Simulation summary

Within DFT-PBEsol, a neutral Sn vacancy defect in PdSSn (space group P2_13, no. 198) (24-atom cell, from the pure elements) is found to have an E_f of 3.0 eV. Within HISS, Ba3Ge2Mg (space group Ibam, no. 72) is found to have a calculated band gap of 0.6 eV. Within DFT (r2SCAN), Lu on a lattice site in elemental ruthenium (Ru) (1 in 36) is found to have an electronic DOS in a window of about ±0.4 eV centered on the Fermi energy of 0.828 states/eV per atom. Mg4Zr4Pd3Pt5 (space group Cm) was studied in SevenNet-l3i5 (machine-learned potential), where its S-wave velocity of the polycrystalline material equals 1.631 km/s and its Debye temperature derived from elastic moduli equals 208.4 K. Within hybrid DFT (HSE06), the (11-20) surface of La2RhSe (space group R-3m) (6.2 Å film) is found to have a calculated band gap of 0.0 eV. Within MACE-MPA-0 (machine-learned potential), a Br2K2ORb2(100) slab (space group I4/mmm, no. 139) (10.3 Å film) is found to have a surface energy of 0.2 J m⁻². Within hybrid DFT (HSE06), an Ir-for-Se substitution (site 1 of 2) in γ-gallium monoselenide (space group R3m, no. 160) (1 in 14) (remark: doubtful: it includes the strain energy of another functional's geometry) is found to have an energy of substitution of 3.8 eV. A Pd-for-Au substitution in auricupride (AuCu3) (1 in 8) was studied in hybrid DFT (HSE06), where its electronic DOS in a window of about ±0.4 eV centered on the Fermi energy equals 0.210 states/eV per atom. Within AM05, a Hg3Se2Te2Zn(11-20) slab (space group R3m, no. 160) (6.6 Å film) is found to have an electron affinity (EA) of 4.0 eV. In2PSb (space group Pm) was studied in hybrid DFT (HSE06), where its calculated largest energy gap near the Fermi level equals 0.307 eV and its calculated electronic gap between occupied and empty levels equals 0.307 eV. Ca2O6SiSn (space group C2/m, no. 12) was studied in rigid-ion Morse (force field), where its average volume per atom equals 11 Å³ per atom. A neutral V vacancy (next to 2 Al and 6 V) in V7Al (space group Cmmm) (32-atom cell, Al-rich) was studied in r2SCAN+rVV10, where its E_f equals 2.8 eV. A neutral Cu vacancy defect in CrCuPt6 (space group Fm-3m, no. 225) (32-atom cell, from the pure elements) was studied in DFT-PBEsol, where its E_f equals 1.1 eV. Within DFT-PBEsol, a neutral Mg vacancy defect (4-fold site) in magnesium boronitride (Mg3BN3) (space group P4/mmm, no. 123) (56-atom cell) (remark: doubtful: the moment doesn't fit the electron count, so bands are partly filled on this k-mesh) is found to have a total spin moment per cell of 1.778 μ_B and a largest atomic spin magnetic moment of 0.251 μ_B. Within WC, a neutral Ru-on-Fe antisite (next to 4 Fe and 4 Ru) in Fe2GaRu (space group F-43m, no. 216) (32-atom cell) is found to have an electronic DOS in a window of about ±0.4 eV centered on the Fermi energy of 1.075 states/eV per atom, an electron spin polarization in an energy window around EF of 0.20 %, a total spin moment per cell of 38.32 μ_B and a largest atomic spin magnetic moment of 2.609 μ_B. Bi2SeTe2 (space group P2_1/m, no. 11) was studied in hybrid DFT (HSE06), where its calculated Eg (direct) equals 0.916 eV. As measured, Bi2SeTe2 (kawazulite, rhombohedral tetradymite-type, R-3m) has a band gap of 0.3 eV (single crystal, 295 K, infrared reflectance with Kramers-Kronig analysis). Within hybrid DFT (HSE06), F substituting for O (4-fold site) in KCrS2O8 (space group P-3) (1 in 24) is found to have a calculated largest energy gap near the Fermi level of 3.481 eV, a calculated electronic gap between occupied and empty levels of 0.190 eV, a total spin moment per cell of 10 μ_B and a largest atomic spin magnetic moment of 2.860 μ_B. Within DFT (r2SCAN), β-MoGe2 (space group I4/mmm) is found to have a cell parameter a of 3.320 Å, a c-axis lattice parameter of 8.192 Å, a ρ_calc of 8.874 g/cm3, a ⟨dNN⟩ of 2.664 Å and a mean Mo–neighbor distance (10 nearest neighbors) of 2.710 Å. As measured, it has a = 3.313, c = 8.195 Å (β, X-ray diffraction) and a density of 8.91 g/cm³ (β, MoSi2 type, calculated from X-ray cell). A neutral O vacancy (5-fold site) in Li2BaMnV2O8 (space group P-3) (42-atom cell, from the pure elements) was studied in DFT (r2SCAN) (remark: doubtful: the run may have ended in a false, metastable or unconverged electronic or spin state), where its E_f equals 5.5 eV. A Ge-for-Al substitution in AlCaCu2S4 (space group I-42m, no. 121) (1 in 4) was studied in AM05, where its electronic DOS in a window of about ±0.4 eV centered on the Fermi energy equals 0.347 states/eV per atom. YVO3 (space group Pnma) was studied in hybrid DFT (HSE06), where its average volume per atom equals 11 Å³ per atom. Experiment gives it a volume of 11.14 Å³/atom (diffraction). a BaGa2IrPt(100) slab (space group P4/nmm, no. 129) (4.4 Å film) was studied in DFT-PBEsol, where its surface energy equals 1.0 J m⁻². Within rev-vdW-DF2, a neutral Al-on-Pt antisite (4-fold site) in Al4La2Pt3Sn (space group P-4m2, no. 115) (30-atom cell) is found to have an electronic DOS in a window of about ±0.4 eV centered on the Fermi energy of 0.537 states/eV per atom. Within hybrid DFT (HSE06), a neutral S vacancy defect (site 1 of 2) in Mo3S2Se6Ti (space group P3m1, no. 156) (48-atom cell) is found to have an electronic DOS in a window of about ±0.4 eV centered on the Fermi energy of 0.091 states/eV per atom. an In2ScY2(100) slab (space group P4/mbm, no. 127) (3.9 Å film) was studied in DFT (r2SCAN), where its ⟨dNN⟩ equals 3.024 Å, its extent of the slab's atomic coordinates along the surface normal equals 2.137 Å and its shortest interatomic distance equals 3.005 Å. Within DFT (r2SCAN), a Br-for-S substitution in a sheet of HfSTe (8.33% Br) is found to have an out-of-plane distance between the outermost atoms of 3.674 Å, an avg. dopant–NN distance (3 neighbors) of 2.827 Å and a ΔA_atom/A_atom of -0.084 %. Within SOGGA, a neutral La vacancy defect (6-fold site) in Al2GaLa5 (space group I4/mcm, no. 140) (32-atom cell, from the pure elements) (remark: doubtful: it includes the strain energy of another functional's geometry) is found to have an E_f of 1.9 eV. Within HSEsol, CuTe2Zn (space group P3m1, no. 156) is found to have a calculated band gap of 0.0 eV. A Fe-for-Co substitution in Al5CoIr4 (space group P4/mmm, no. 123) (1 in 4) was studied in DFT-PBEsol, where its electronic DOS in a window of about ±0.4 eV centered on the Fermi energy equals 0.253 states/eV per atom, its electron spin polarization in an energy window around EF equals 4.60 %, its total spin moment per cell equals 0.569 μ_B and its largest atomic spin magnetic moment equals 0.214 μ_B. Within DFT-PBEsol, a neutral Pd vacancy defect in Cu6PdRh (space group P4/mmm, no. 123) (32-atom cell, from the pure elements) is found to have an E_f of 1.9 eV. A Bi-for-Sn substitution (site 3 of 3) in Ru5Sn7 (space group I4mm, no. 107) (14.3% Bi) was studied in DFT (LDA) (remark: doubtful: the average over energy may be far from the value at the Fermi level itself, and can even change the other way), where its electronic DOS in a window of about ±0.4 eV centered on the Fermi energy equals 0.734 states/eV per atom. Within hybrid DFT (HSE06), an AgI4Li2Na(100) slab (space group I-42m, no. 121) (16.5 Å film) is found to have an electron affinity (EA) of 3.2 eV.